At the hybrid DFT (HSE06) level, the (110) surface plane of zinc-blende cadmium sulfide (8.3 Å film) shows a calculated band gap E$_g$ of 2.74 eV. In experiments on bulk CdS (sphalerite, F-43m), the band gap is 2.42 eV (298 K).
According to r2SCAN+rVV10, a sheet of Ge$_2$Se$_3$S has an EA of 5.95 eV.
At the DFT-PBE level, a sheet of Sn3GeS2Se6 shows a calculated band gap E$_g$ of 0.52 eV.
According to DFT-PBE, the (11-20) surface of Pb5S4Se (R-3m) (8.4 Å film) has an ionization energy of 4.52 eV.
At the DFT (r2SCAN) level, the (11$\bar{2}$0) surface plane of InB$_3$P$_2$Sb$_2$ (R3m, rhombohedral) (9.3 Å film) shows an EA of 4.36 eV.
At the DFT-PBE level, a neutral In vacancy in Ga2AlInO6 (R3) (40-atom cell) shows a mean outward NN displacement Δr around the defect of 0.103 angstrom and a displacement d$_{max}$ of the most displaced host atom of 0.370 angstrom.
At the PBE+D3(BJ) level, Bi substituting for Hf in 1T-HfSe2 (P-3m1) (1 in 9) shows an a of 3.766 angstrom, a c of 6.002 angstrom, an average distance from the impurity site to the 6 nearest atoms of 2.863 angstrom and a per-atom volume change ΔV/V$_0$ of 1.502 %.
At the Buckingham (force field) level, columbite titanium dioxide shows a V/N of 10.0 Å^3/atom. Experimentally, TiO2 (P42/mnm) has a volume of 10.40 Å³/atom (diffraction).
At the DFT-PBE level, a Li-for-Ga substitution in TiCu$_6$Ga (P4/mmm, tetragonal) (1 in 4) shows an electronic density of states near the Fermi level (within about 0.4 eV) of 0.665 states/eV per atom.
At the DFT (r2SCAN) level, the (11-20) surface of AgCrTe2 (R3m) (6.2 Å film) (remark: doubtful: it includes the strain energy of another functional's geometry) shows an E$_{surf}$ of 0.42 J/m2.
At the MACE-MPA-0+D3(BJ) (machine-learned potential) level, a neutral Li vacancy defect in Li$_2$NbBiO$_6$ (R$\bar{3}$, rhombohedral) (40-atom cell, from the pure elements) shows a formation energy of 4.60 eV.
At the DFT (r2SCAN) level, a Ga-for-Sb substitution in dicopper antimonide (Cu$_2$Sb) (P4/nmm, tetragonal) (1 in 8) shows an electronic density of states near the Fermi level (within about 0.4 eV) of 0.302 states/eV per atom.
According to PBEsol+D3(BJ), the (10-10) surface of 2H-SiC (P63mc) (10.7 Å film, hydrogen-capped) has an ionization energy of 4.92 eV.
At the hybrid DFT (HSE06) level, a sheet of SnPt$_3$S$_8$ (P$\bar{3}$m1, trigonal) (1 layer) shows a calculated lowest direct bandgap of 2.614 eV.
According to DFT-PBEsol, a neutral Zn vacancy in LiRuZn2 (Fm-3m) (32-atom cell) has an electronic density of states near the Fermi level (within about 0.4 eV) of 0.562 states/eV per atom.
According to HSE06@PBE, the (0001) surface plane of phenacite-type germanium nitride (4.6 Å film) has a calculated band gap E$_g$ of 1.54 eV.